Relaxed structures from a DFT study of interstitial Al in Sb2S3 (Pnma)

They can include metastable forms and reference structures, such as a clean host or a free molecule. Learned potentials proposed many of the starting structures, and made any amorphous part.

A periodic cell (AlS36Sb24, charge +3), relaxed in r2SCAN+rVV10 with forces of up to 0.10 eV/Å left:
61
Lattice="0 0 -11.2231 0 -11.4668 0 -11.522 0 0" pbc="T T T"
Sb -7.694 -10.247 -11.16
Sb -9.581 -6.931 -10.491
Sb -5.776 -6.931 -10.494
Sb -1.916 -6.79 -10.464
S -1.95 -1.463 -10.205
S -9.599 -1.518 -10.138
S -5.8 -1.518 -10.142
S -9.609 -9.192 -9.495
S -5.763 -9.193 -9.497
S -1.923 -9.218 -9.318
Sb -3.932 -2.635 -8.858
Sb -11.454 -2.634 -8.848
Sb -7.691 -2.626 -8.844
S -7.684 -6.238 -8.738
S -3.825 -6.235 -8.736
S -0.016 -6.231 -8.737
Al -1.931 -11.33 -8.627
S -3.762 -0.48 -7.465
S -0.1 -0.474 -7.471
S -7.684 -0.537 -7.353
Sb -7.674 -8.241 -7.223
Sb -11.492 -8.218 -7.141
Sb -3.846 -8.215 -7.143
S -9.672 -3.361 -6.662
S -5.694 -3.369 -6.654
S -1.914 -3.44 -6.545
S -9.553 -7.119 -5.904
S -5.785 -7.123 -5.905
S -1.906 -7.125 -5.901
Sb -9.478 -1.165 -5.533
Sb -5.879 -1.166 -5.546
Sb -1.918 -1.265 -5.353
Sb -11.503 -4.576 -4.906
Sb -3.83 -4.577 -4.901
Sb -7.666 -4.626 -4.78
S -7.707 -10.044 -4.581
S -3.871 -9.991 -4.61
S -0.022 -9.985 -4.616
S -7.679 -2.196 -3.952
S -11.512 -2.301 -3.845
S -3.839 -2.307 -3.839
Sb -9.625 -8.913 -3.34
Sb -5.781 -8.909 -3.35
Sb -1.941 -8.893 -3.338
S -1.906 -5.229 -3.146
S -9.547 -5.146 -3.104
S -5.794 -5.147 -3.105
S -1.927 -10.967 -1.871
S -9.604 -10.961 -1.815
S -5.775 -10.951 -1.814
Sb -1.898 -3.218 -1.701
Sb -9.575 -3.183 -1.431
Sb -5.751 -3.179 -1.433
S -7.687 -8.025 -1.004
S -3.812 -8.009 -1.012
S -0.043 -8.018 -1.014
S -3.786 -4.293 -0.303
S -0.006 -4.308 -0.307
Sb -11.473 -10.322 -0.191
Sb -3.915 -10.314 -0.19
S -7.657 -4.344 -0.248

A periodic cell (AlS36Sb24, charge +1), relaxed in r2SCAN+rVV10 with forces of up to 0.44 eV/Å left:
61
Lattice="0 0 -11.2231 0 -11.4668 0 -11.522 0 0" pbc="T T T"
Sb -7.679 -10.254 -11.191
Sb -1.973 -6.791 -10.59
Sb -9.607 -6.836 -10.501
Sb -5.767 -6.818 -10.474
S -9.661 -1.399 -10.201
S -5.81 -1.437 -10.188
S -1.988 -1.406 -10.234
S -9.57 -9.13 -9.563
S -5.77 -9.143 -9.614
S -1.858 -8.973 -9.354
Sb -0.067 -2.579 -9.091
Sb -7.735 -2.55 -8.93
Sb -3.884 -2.538 -8.947
S -3.925 -6.197 -8.763
S -11.505 -6.079 -8.814
S -7.651 -6.203 -8.735
Al -0.69 -7.863 -7.695
S -0.107 -0.619 -7.389
S -7.724 -0.549 -7.402
S -3.879 -0.533 -7.399
Sb -3.951 -8.237 -7.172
Sb -7.569 -8.173 -7.126
Sb -10.513 -9.537 -6.724
S -9.636 -3.518 -6.656
S -5.801 -3.451 -6.645
S -1.97 -3.475 -6.616
S -2.028 -7.18 -6.019
S -9.499 -7.241 -5.931
S -5.718 -7.056 -5.842
Sb -5.819 -1.181 -5.682
Sb -9.644 -1.277 -5.647
Sb -2.018 -1.212 -5.629
Sb -7.725 -4.582 -4.865
Sb -0.055 -4.594 -4.896
Sb -3.891 -4.545 -4.885
S -3.876 -9.985 -4.616
S -11.51 -10.092 -4.465
S -7.67 -10.012 -4.493
S -7.723 -2.3 -3.899
S -3.899 -2.285 -3.88
S -0.036 -2.338 -3.898
Sb -5.767 -8.881 -3.309
Sb -2.005 -8.865 -3.345
Sb -9.515 -8.852 -3.157
S -9.632 -5.203 -3.113
S -5.806 -5.202 -3.102
S -1.952 -5.2 -3.123
S -1.917 -10.894 -1.858
S -5.711 -10.934 -1.786
S -9.645 -10.929 -1.749
Sb -1.963 -3.147 -1.655
Sb -9.603 -3.158 -1.646
Sb -5.795 -3.187 -1.603
S -7.712 -8.046 -1.106
S -3.794 -7.994 -1.049
S -0.026 -7.952 -1.018
S -0.023 -4.219 -0.36
S -7.709 -4.267 -0.331
S -3.848 -4.264 -0.345
Sb -3.901 -10.29 -0.125
Sb -11.515 -10.247 -0.074

A periodic cell (AlS36Sb24, charge +2, atomic moments summing to 0.5 μB), relaxed in r2SCAN+rVV10:
61
Lattice="0 0 -11.2231 0 -11.4668 0 -11.522 0 0" pbc="T T T"
Sb -7.697 -10.26 -11.2
Sb -9.612 -6.93 -10.513
Sb -5.786 -6.925 -10.517
Sb -1.941 -6.549 -10.473
S -5.788 -1.534 -10.154
S -1.963 -1.493 -10.195
S -9.602 -1.553 -10.123
S -9.62 -9.184 -9.508
S -5.764 -9.177 -9.506
S -1.923 -9.287 -9.262
Sb -3.913 -2.684 -8.88
S -7.697 -6.239 -8.754
Sb -11.458 -2.707 -8.808
Sb -7.684 -2.65 -8.842
S -3.838 -6.194 -8.731
S -0.008 -6.189 -8.736
Al -1.933 -11.375 -8.595
S -0.09 -0.542 -7.456
S -7.67 -0.55 -7.375
S -3.771 -0.55 -7.45
Sb -11.513 -8.221 -7.2
Sb -7.675 -8.225 -7.203
Sb -3.822 -8.229 -7.209
S -9.671 -3.376 -6.694
S -5.689 -3.392 -6.652
S -1.909 -3.469 -6.538
S -9.565 -7.116 -5.914
S -5.772 -7.123 -5.922
S -1.906 -7.145 -5.923
Sb -9.471 -1.169 -5.558
Sb -5.869 -1.182 -5.551
Sb -1.911 -1.293 -5.345
Sb -11.495 -4.592 -4.865
Sb -3.852 -4.587 -4.875
Sb -7.662 -4.646 -4.76
S -7.711 -10.052 -4.594
S -3.876 -10.004 -4.611
S -0.025 -10.003 -4.616
S -7.691 -2.201 -3.975
S -11.497 -2.304 -3.848
S -3.841 -2.309 -3.843
Sb -5.779 -8.908 -3.354
Sb -9.64 -8.915 -3.341
Sb -1.946 -8.908 -3.337
S -1.9 -5.236 -3.131
S -9.535 -5.122 -3.08
S -5.799 -5.119 -3.084
S -1.93 -10.965 -1.854
S -9.608 -10.957 -1.804
S -5.772 -10.938 -1.8
Sb -1.889 -3.233 -1.659
Sb -9.532 -3.114 -1.402
Sb -5.788 -3.096 -1.406
S -3.83 -7.976 -1.054
S -0.028 -8.001 -1.056
S -7.687 -8.021 -1.009
S -11.494 -4.298 -0.323
S -3.793 -4.286 -0.304
Sb -11.497 -10.269 -0.158
Sb -3.885 -10.255 -0.164
S -7.647 -4.335 -0.245

A periodic cell (AlS36Sb24, charge +1), relaxed in r2SCAN+rVV10 with forces of up to 0.25 eV/Å left:
61
Lattice="0 0 -11.2231 0 -11.4668 0 -11.522 0 0" pbc="T T T"
Sb -3.896 -10.395 -11.194
Sb -0.03 -10.398 -11.199
Al -1.951 -7.663 -10.964
Sb -9.607 -6.912 -10.385
Sb -5.826 -6.915 -10.393
S -1.968 -1.465 -10.227
S -9.649 -1.447 -10.207
S -5.831 -1.426 -10.222
Sb -1.939 -5.397 -9.693
S -1.953 -9.299 -9.442
S -9.67 -9.19 -9.445
S -5.745 -9.182 -9.423
Sb -7.733 -2.547 -8.951
Sb -3.902 -2.52 -8.968
Sb -0.046 -2.547 -8.944
S -7.717 -6.299 -8.661
S -11.373 -6.158 -8.432
S -4.023 -6.128 -8.419
S -7.721 -0.545 -7.412
S -3.885 -0.538 -7.397
S -0.055 -0.545 -7.396
Sb -7.691 -8.396 -7.173
Sb -3.822 -8.329 -7.176
Sb -0.033 -8.35 -7.145
S -9.639 -3.456 -6.668
S -5.793 -3.466 -6.65
S -1.965 -3.454 -6.627
S -9.589 -7.311 -5.868
S -5.798 -7.305 -5.882
S -1.917 -7.252 -5.852
Sb -9.648 -1.209 -5.673
Sb -5.802 -1.21 -5.67
Sb -1.966 -1.194 -5.649
Sb -7.714 -4.599 -4.904
Sb -3.879 -4.583 -4.908
Sb -0.033 -4.584 -4.902
S -3.908 -10.1 -4.563
S -7.732 -10.111 -4.549
S -0.027 -10.099 -4.55
S -7.717 -2.338 -3.899
S -3.889 -2.326 -3.897
S -0.025 -2.319 -3.905
Sb -9.627 -8.951 -3.354
Sb -5.817 -8.964 -3.349
Sb -1.972 -9.012 -3.317
S -9.618 -5.24 -3.152
S -1.944 -5.223 -3.151
S -5.802 -5.24 -3.149
S -1.958 -11.016 -1.742
S -9.612 -10.94 -1.744
S -5.815 -10.942 -1.74
Sb -9.58 -3.214 -1.654
Sb -5.816 -3.211 -1.662
Sb -1.934 -3.177 -1.676
S -3.82 -8.06 -0.962
S -0.09 -8.071 -0.97
S -7.698 -7.974 -0.912
S -11.521 -4.29 -0.391
S -3.859 -4.291 -0.388
S -7.695 -4.318 -0.345
Sb -7.729 -10.291 -0.01

A periodic cell (AlS72Sb48, charge +3), relaxed in r2SCAN+rVV10:
121
Lattice="0 11.4668 -11.2231 0 -11.4668 -11.2231 -11.522 0 -11.2231" pbc="T T T"
Sb -11.498 3.21 -29.578
Sb -9.355 -1.195 -27.963
S -7.701 1.418 -27.011
S -11.51 -2.301 -26.3
S -7.711 -2.262 -26.34
Sb -9.614 2.528 -25.719
S -9.607 -5.217 -25.541
S -9.523 6.287 -25.524
S -5.776 0.49 -24.261
S -9.616 0.507 -24.208
Sb -9.613 -3.235 -23.946
Sb -5.773 -3.172 -23.907
S -11.52 3.439 -23.448
S -7.672 3.424 -23.444
S -11.487 7.189 -22.756
S -7.708 -4.331 -22.709
S -7.644 7.136 -22.71
Sb -11.445 -10.347 -22.634
Sb -3.919 1.12 -22.627
Sb -7.722 1.185 -22.409
Sb -9.577 -6.952 -21.703
Sb -5.778 4.517 -21.704
Sb -9.602 4.555 -21.7
S -9.64 -1.481 -21.388
S -5.837 -1.521 -21.354
S -1.917 -1.484 -21.433
S -9.513 9.947 -21.351
S -9.605 -9.21 -20.718
S -9.592 2.281 -20.705
S -5.754 2.258 -20.718
S -1.916 2.222 -20.556
Sb -7.751 -2.612 -20.089
Sb -7.594 8.855 -20.094
Sb -3.956 -2.602 -20.039
Sb -11.388 8.865 -20.032
S -7.687 -6.264 -19.947
S -3.856 -6.248 -19.942
Al -1.914 0.097 -19.857
S -11.501 5.22 -19.941
S -7.668 5.203 -19.946
S -3.813 5.19 -19.941
S -3.764 -0.435 -18.705
S -0.064 -0.432 -18.703
S -7.766 -0.543 -18.588
S -7.579 10.925 -18.592
Sb -7.69 -8.274 -18.428
Sb -11.519 3.2 -18.418
Sb -7.666 3.193 -18.426
Sb -3.853 3.208 -18.353
S -5.713 -3.357 -17.922
S -9.637 8.112 -17.927
S -9.636 -3.455 -17.798
S -1.915 -3.425 -17.793
S -5.713 8.01 -17.801
S -1.918 -7.163 -17.156
S -5.774 -7.193 -17.14
S -9.575 -7.143 -17.128
S -9.584 4.275 -17.14
S -5.78 4.323 -17.129
S -1.916 4.296 -17.115
Sb -9.701 -1.146 -16.897
Sb -5.642 10.319 -16.902
Sb -5.989 -1.198 -16.735
Sb -1.911 -1.279 -16.568
Sb -11.507 -4.581 -16.099
Sb -3.82 -4.594 -16.08
Sb -0.005 -4.59 -16.08
Sb -3.837 6.885 -16.101
Sb -7.704 -4.61 -16.009
Sb -7.641 6.857 -16.01
S -3.847 -10.019 -15.823
S -11.512 1.449 -15.824
S -7.657 1.42 -15.787
S -3.833 1.454 -15.785
S -0.002 1.454 -15.784
S -7.636 -2.263 -15.112
S -3.836 -2.305 -15.076
S -3.819 9.128 -15.037
Sb -5.771 -8.932 -14.576
Sb -1.919 -8.926 -14.55
Sb -9.59 2.537 -14.577
Sb -5.746 2.53 -14.496
Sb -1.919 2.554 -14.521
S -5.744 -5.219 -14.317
S -1.912 -5.216 -14.35
S -1.914 6.175 -14.321
S -5.826 6.286 -14.303
S -1.92 -10.984 -13.083
S -9.583 0.491 -13.04
S -5.745 0.506 -12.987
S -1.919 0.511 -13.011
Sb -1.914 8.219 -12.948
Sb -1.913 -3.193 -12.775
Sb -9.582 -3.173 -12.683
Sb -5.739 -3.237 -12.722
S -3.809 -8.045 -12.241
S -0.025 -8.044 -12.243
S -7.686 3.424 -12.222
S -3.837 3.439 -12.225
S -3.784 -4.352 -11.517
S -0.041 -4.353 -11.517
S -3.863 7.19 -11.535
Sb -3.828 1.163 -11.259
Sb -0.015 1.163 -11.256
Sb -7.642 1.186 -11.186
Sb -5.754 4.555 -10.478
Sb -1.917 4.56 -10.468
Sb -1.918 -6.842 -10.449
S -5.706 -1.482 -10.167
S -1.914 -1.458 -10.178
S -5.768 2.28 -9.483
S -1.919 2.308 -9.472
Sb -3.806 -2.58 -8.91
Sb -0.019 -2.58 -8.914
S -0.02 -6.277 -8.718
S -0.043 -0.551 -7.378
S -3.781 -0.547 -7.381
Sb -3.837 3.2 -7.193
S -1.913 -3.482 -6.547
Sb -1.912 -1.209 -5.54
S -0.007 -2.337 -3.815

A periodic cell (AlS72Sb48, charge +1), relaxed in r2SCAN+rVV10:
121
Lattice="0 11.4668 -11.2231 0 -11.4668 -11.2231 -11.522 0 -11.2231" pbc="T T T"
Sb -10.428 2.021 -29.055
Sb -9.559 -1.235 -28.049
Sb -11.516 -4.571 -27.276
S -11.487 1.384 -26.859
S -7.51 1.455 -26.929
S -11.493 -2.308 -26.284
S -7.657 -2.29 -26.323
S -9.57 -5.227 -25.54
Sb -9.417 2.575 -25.502
S -9.603 6.24 -25.55
S -9.541 0.455 -24.218
S -5.617 0.512 -24.201
Sb -9.571 -3.201 -24.04
Sb -5.735 -3.209 -24.015
S -11.484 3.38 -23.559
S -7.656 3.352 -23.544
S -11.502 -4.257 -22.774
S -11.514 7.184 -22.759
S -7.7 7.188 -22.755
S -7.646 -4.294 -22.745
Sb -3.853 1.134 -22.524
Sb -11.445 -10.255 -22.427
Sb -7.687 1.15 -22.382
Sb -9.594 4.544 -21.742
Sb -9.596 -6.854 -21.621
Sb -5.725 4.604 -21.622
S -1.908 -1.452 -21.407
S -9.559 -1.44 -21.403
S -5.718 -1.448 -21.386
S -9.618 10.036 -21.381
S -9.589 2.248 -20.793
S -9.547 -9.145 -20.706
S -5.812 2.296 -20.735
S -1.86 2.49 -20.469
Sb -11.5 -2.52 -20.149
Sb -7.654 -2.545 -20.127
Sb -3.817 -2.545 -20.115
Sb -7.677 8.916 -20.117
S -11.493 5.161 -20.011
S -7.736 5.202 -19.955
S -7.556 -6.26 -19.914
S -11.481 -6.071 -19.934
S -3.961 5.242 -19.902
Al -0.726 3.618 -18.84
S -0.037 -0.612 -18.585
S -11.509 -0.509 -18.622
S -7.66 -0.52 -18.61
S -3.82 -0.525 -18.588
S -7.666 10.933 -18.606
Sb -11.498 3.168 -18.426
Sb -7.744 3.191 -18.412
Sb -7.441 -8.232 -18.295
Sb -4.032 3.177 -18.348
S -9.587 -3.454 -17.871
S -5.748 8.021 -17.863
S -1.918 -3.456 -17.794
S -5.742 -3.443 -17.826
S -9.594 7.988 -17.836
S -1.84 -7.158 -17.182
S -2.108 4.255 -17.18
S -9.347 -7.225 -17.094
S -5.525 -7.121 -17.095
S -9.64 4.299 -17.15
S -5.913 4.323 -17.105
Sb -9.6 -1.192 -16.883
Sb -5.74 10.294 -16.892
Sb -5.755 -1.178 -16.848
Sb -1.93 -1.184 -16.829
Sb -11.514 -4.584 -16.118
Sb -7.668 -4.572 -16.05
Sb -3.825 -4.547 -16.07
Sb -7.669 6.903 -16.083
Sb -3.841 6.916 -16.094
S -3.729 -10.047 -15.827
S -11.507 1.421 -15.81
S -7.757 1.425 -15.753
S -3.921 1.484 -15.795
S -11.509 -2.33 -15.127
S -7.681 -2.301 -15.085
S -3.854 -2.293 -15.057
S -3.818 9.174 -15.099
Sb -5.621 -8.926 -14.536
Sb -1.869 -8.948 -14.537
Sb -9.627 2.546 -14.53
Sb -5.826 2.552 -14.482
Sb -2.002 2.603 -14.521
S -1.898 6.237 -14.351
S -5.769 -5.223 -14.307
S -1.91 -5.221 -14.304
S -5.751 6.256 -14.326
S -1.917 0.518 -13.097
S -1.872 -10.928 -12.978
S -5.797 0.512 -13.005
S -9.664 0.562 -12.941
Sb -9.593 -3.193 -12.824
Sb -5.771 -3.196 -12.808
Sb -1.909 -3.177 -12.82
Sb -1.917 8.263 -12.842
S -3.825 3.4 -12.324
S -7.689 3.45 -12.214
S -3.754 -8.001 -12.137
S -0.019 -7.941 -12.113
S -3.834 -4.278 -11.538
S -3.809 7.167 -11.548
Sb -3.839 1.144 -11.294
Sb -0.025 1.12 -11.32
Sb -7.634 1.2 -11.184
Sb -1.933 -6.817 -10.52
Sb -1.919 4.53 -10.52
Sb -5.771 4.57 -10.502
S -5.768 -1.445 -10.173
S -1.909 -1.432 -10.199
S -5.693 2.271 -9.564
S -1.889 2.254 -9.571
Sb -0.001 8.861 -8.999
Sb -3.828 -2.538 -8.938
S -3.773 5.186 -8.77
S -3.818 -0.523 -7.404
Sb -3.721 3.193 -7.202
S -1.906 -3.465 -6.642
Sb -1.91 -1.198 -5.65

A periodic cell (AlS72Sb48, charge +2, atomic moments summing to 0.5 μB), relaxed in r2SCAN+rVV10:
121
Lattice="0 11.4668 -11.2231 0 -11.4668 -11.2231 -11.522 0 -11.2231" pbc="T T T"
Sb -9.339 -1.186 -27.95
S -7.707 1.41 -27.001
S -7.668 -2.255 -26.356
S -11.498 -2.307 -26.253
Sb -9.612 2.525 -25.759
S -9.567 -5.182 -25.502
S -9.542 6.29 -25.522
S -9.608 0.529 -24.19
S -5.787 0.484 -24.218
Sb -9.553 -3.163 -23.926
Sb -5.753 -3.178 -23.893
S -11.504 -8.038 -23.496
S -7.671 3.434 -23.417
S -11.508 7.175 -22.753
S -11.508 -4.289 -22.736
S -7.679 -4.323 -22.69
S -7.668 7.146 -22.691
Sb -11.469 -10.294 -22.563
Sb -3.894 1.176 -22.565
Sb -7.721 1.175 -22.413
Sb -9.581 -6.958 -21.74
Sb -5.78 4.513 -21.739
Sb -9.612 4.567 -21.651
S -9.612 -1.474 -21.374
S -1.925 -1.519 -21.376
S -5.801 -1.525 -21.325
S -9.548 9.937 -21.32
S -9.609 -9.191 -20.702
S -9.601 2.287 -20.683
S -5.744 2.282 -20.7
S -1.917 2.159 -20.484
Sb -7.726 -2.613 -20.076
Sb -7.615 8.852 -20.078
Sb -3.944 -2.643 -20.003
Sb -11.391 8.821 -19.974
S -7.687 -6.261 -19.938
S -3.847 -6.244 -19.914
S -11.508 5.224 -19.913
S -7.666 5.206 -19.937
S -3.823 5.267 -19.883
Al -1.92 0.071 -19.792
S -7.75 -0.541 -18.581
S -3.767 -0.506 -18.637
S -0.067 -0.498 -18.639
S -7.589 10.929 -18.587
Sb -7.685 -8.257 -18.395
Sb -11.511 3.216 -18.373
Sb -7.663 3.21 -18.394
Sb -3.822 3.198 -18.41
Sb -0.002 3.194 -18.412
S -5.723 -3.373 -17.878
S -9.63 8.103 -17.897
S -9.645 -3.442 -17.814
S -5.701 8.026 -17.817
S -1.914 -3.454 -17.735
S -9.582 -7.154 -17.127
S -5.769 -7.17 -17.115
S -1.915 -7.149 -17.12
S -9.583 4.298 -17.117
S -5.769 4.314 -17.125
S -1.912 4.264 -17.117
Sb -9.704 -1.137 -16.898
Sb -5.634 10.329 -16.899
Sb -6.001 -1.196 -16.713
Sb -1.912 -1.298 -16.53
Sb -11.508 -4.576 -16.113
Sb -3.834 6.894 -16.121
Sb -7.709 -4.614 -16.004
Sb -3.839 -4.598 -16.02
Sb -0.001 -4.601 -16.013
Sb -7.635 6.852 -16
S -3.844 -10.007 -15.776
S -7.649 1.412 -15.776
S -3.829 1.434 -15.777
S -0.005 1.432 -15.778
S -11.51 1.459 -15.78
S -7.684 -2.258 -15.125
S -3.814 9.136 -15.055
S -3.847 -2.307 -15.027
Sb -5.753 -8.933 -14.493
Sb -1.917 -8.921 -14.491
Sb -9.603 2.534 -14.496
Sb -5.745 2.526 -14.531
Sb -1.918 2.545 -14.516
S -5.781 -5.182 -14.28
S -1.914 -5.214 -14.291
S -1.916 6.184 -14.334
S -5.808 6.292 -14.301
S -1.918 -10.972 -13.031
S -9.572 0.487 -12.994
S -5.746 0.525 -12.97
S -1.916 0.518 -12.99
Sb -1.913 8.215 -12.939
Sb -9.602 -3.182 -12.672
Sb -5.794 -3.161 -12.701
Sb -1.912 -3.161 -12.748
S -3.852 -8.037 -12.281
S -7.685 3.43 -12.195
S -3.824 3.448 -12.205
S -0.006 3.449 -12.203
S -3.837 -4.288 -11.513
S -3.845 7.176 -11.529
Sb -7.637 1.171 -11.192
Sb -3.825 1.179 -11.229
Sb -0.012 1.18 -11.228
Sb -1.917 4.553 -10.469
Sb -5.747 4.563 -10.427
Sb -1.916 -6.435 -10.331
S -5.731 -1.476 -10.154
S -1.91 -1.444 -10.185
S -5.754 2.283 -9.46
S -1.918 2.307 -9.454
Sb -3.803 -2.579 -8.923
Sb -0.017 -2.58 -8.923
S -0.006 -6.202 -8.662
S -3.777 -0.536 -7.394
S -0.043 -0.538 -7.392
Sb -3.838 3.215 -7.151
S -1.913 -3.47 -6.559
Sb -1.911 -1.192 -5.56
S -0.012 -2.332 -3.828

A periodic cell (AlS72Sb48, charge +1), relaxed in r2SCAN+rVV10:
121
Lattice="0 11.4668 -11.2231 0 -11.4668 -11.2231 -11.522 0 -11.2231" pbc="T T T"
Sb -9.599 -1.189 -28.092
Sb -11.511 -4.579 -27.304
S -11.512 1.432 -26.974
S -7.668 1.407 -26.979
S -11.516 -2.312 -26.318
S -7.674 -2.313 -26.325
Sb -9.598 2.536 -25.717
S -9.581 -5.224 -25.559
S -9.611 6.237 -25.558
S -9.579 0.518 -24.186
S -5.755 0.525 -24.184
Sb -9.549 -3.189 -24.062
Sb -5.749 -3.222 -24.024
S -11.517 3.432 -23.431
S -7.639 3.458 -23.389
S -11.504 -4.256 -22.812
S -7.676 -4.311 -22.757
S -7.687 7.161 -22.76
Sb -11.519 -10.392 -22.404
Sb -3.847 1.075 -22.398
Sb -7.686 1.173 -22.435
Sb -9.62 4.546 -21.673
Sb -9.56 -6.897 -21.583
Sb -5.806 4.567 -21.587
S -5.748 -1.46 -21.392
S -1.92 -1.502 -21.398
S -9.582 -1.433 -21.408
S -9.615 10.002 -21.391
S -9.627 -9.181 -20.651
S -9.612 2.28 -20.686
S -1.921 2.164 -20.647
S -5.73 2.287 -20.641
Sb -3.844 -2.568 -20.12
Sb -7.685 -2.54 -20.13
Sb -11.517 8.897 -20.118
Sb -7.675 8.927 -20.134
S -7.668 -6.282 -19.889
S -3.838 -6.268 -19.917
S -7.698 5.186 -19.89
S -11.351 -6.14 -19.638
S -4.011 5.338 -19.627
S -7.678 -0.522 -18.608
S -3.841 -0.539 -18.604
S -0.003 -0.539 -18.605
S -7.689 10.943 -18.609
Sb -7.658 -8.336 -18.38
Sb -7.694 3.132 -18.38
Sb -3.824 3.141 -18.349
Sb -0.004 3.136 -18.336
S -9.609 -3.429 -17.858
S -5.753 8.032 -17.851
S -5.765 -3.455 -17.844
S -1.92 -3.457 -17.835
S -9.597 8.011 -17.845
S -9.57 -7.27 -17.082
S -5.753 -7.214 -17.129
S -1.919 -7.212 -17.125
S -5.788 4.197 -17.086
S -1.914 4.247 -17.076
S -9.608 4.253 -17.13
Sb -9.607 -1.179 -16.857
Sb -5.766 -1.189 -16.868
Sb -1.921 -1.188 -16.863
Sb -5.76 10.286 -16.855
Sb -7.697 -4.58 -16.087
Sb -3.851 -4.578 -16.083
Sb -7.668 6.885 -16.085
Sb -3.837 6.901 -16.098
S -3.847 -10.078 -15.78
S -7.697 1.416 -15.759
S -3.851 1.432 -15.75
S -7.692 -2.312 -15.102
S -3.845 -2.312 -15.097
S -3.847 9.163 -15.096
Sb -5.763 -8.958 -14.536
Sb -1.925 -8.998 -14.538
Sb -9.607 2.511 -14.537
Sb -5.772 2.54 -14.492
Sb -1.925 2.536 -14.488
S -5.782 -5.222 -14.339
S -1.92 -5.217 -14.335
S -5.75 6.236 -14.336
S -1.919 6.242 -14.336
S -1.92 -10.998 -12.951
S -9.608 0.524 -12.963
S -5.787 0.521 -12.966
S -1.917 0.515 -12.976
Sb -1.921 -3.163 -12.874
Sb -9.621 -3.221 -12.802
Sb -5.816 -3.188 -12.84
Sb -1.924 8.249 -12.798
S -3.786 -8.066 -12.165
S -0.056 -8.066 -12.165
S -3.848 3.431 -12.21
S -7.719 3.45 -12.174
S -3.858 -4.255 -11.588
S -3.839 7.141 -11.534
S -0.005 7.143 -11.533
Sb -7.685 1.168 -11.21
Sb -3.848 1.156 -11.225
Sb -0.001 1.16 -11.218
Al -1.921 -7.667 -10.944
Sb -5.745 4.545 -10.454
Sb -1.921 4.551 -10.451
S -5.783 -1.426 -10.187
S -1.918 -1.401 -10.195
Sb -1.921 -5.378 -9.674
S -5.751 2.279 -9.466
S -1.922 2.279 -9.474
Sb -3.836 -2.489 -8.93
Sb -0.004 -2.493 -8.922
S -0.007 5.198 -8.692
S -3.839 -0.501 -7.377
S -0.008 -0.498 -7.379
Sb -3.829 3.17 -7.188
Sb -0.004 3.168 -7.186
S -1.923 -3.43 -6.605
Sb -1.924 -1.17 -5.62
Sb -0.012 -4.566 -4.87
S 0 1.389 -4.557
S 0.001 -2.303 -3.874

A periodic cell (AlS36Sb24, charge +1), relaxed in r2SCAN+rVV10 with forces of up to 0.36 eV/Å left:
61
Lattice="0 0 -11.2231 0 -11.4668 0 -11.522 0 0" pbc="T T T"
Sb -5.65 -6.911 -10.552
Sb -9.585 -7.018 -10.524
Sb -1.855 -6.886 -10.424
S -5.657 -1.36 -10.252
S -9.513 -1.39 -10.226
S -1.932 -1.39 -10.186
S -5.702 -9.172 -9.573
S -9.567 -9.26 -9.519
S -1.889 -9.173 -9.492
Sb -8.49 -4.062 -9.303
Sb -11.489 -2.483 -8.988
Al -7.513 -1.671 -9.035
Sb -3.833 -2.508 -8.921
S -7.548 -6.367 -8.776
S -11.477 -6.274 -8.733
S -3.8 -6.234 -8.74
S -11.469 -0.494 -7.396
S -3.805 -0.494 -7.364
S -7.63 -0.352 -7.272
Sb -11.464 -8.303 -7.219
Sb -3.795 -8.26 -7.209
Sb -7.61 -8.441 -6.828
S -9.569 -3.426 -6.58
S -5.744 -3.385 -6.617
S -1.875 -3.404 -6.637
S -1.858 -7.182 -5.973
S -9.537 -7.132 -5.947
S -5.687 -7.123 -5.891
Sb -1.871 -1.13 -5.677
Sb -5.664 -1.156 -5.559
Sb -9.576 -1.146 -5.626
Sb -11.518 -4.562 -4.876
Sb -7.614 -4.507 -4.896
Sb -3.808 -4.518 -4.901
S -11.478 -10 -4.6
S -3.825 -9.982 -4.588
S -7.665 -9.903 -4.569
S -11.474 -2.3 -3.859
S -7.644 -2.266 -3.853
S -3.79 -2.259 -3.882
Sb -9.636 -8.862 -3.251
Sb -1.886 -8.931 -3.333
Sb -5.65 -8.834 -3.231
S -9.581 -5.202 -3.153
S -1.894 -5.168 -3.12
S -5.696 -5.15 -3.113
S -9.548 -10.934 -1.824
S -5.732 -10.926 -1.843
S -1.871 -10.946 -1.832
Sb -9.613 -3.148 -1.752
Sb -5.629 -3.131 -1.604
Sb -1.877 -3.146 -1.591
S -7.644 -8.01 -1.07
S -3.778 -8.023 -1.091
S -11.48 -8.032 -1.03
S -7.638 -4.382 -0.479
S -3.778 -4.259 -0.304
S -11.473 -4.206 -0.334
Sb -7.63 -10.263 -0.074
Sb -3.813 -10.287 -0.06
Sb -11.487 -10.315 -0.047
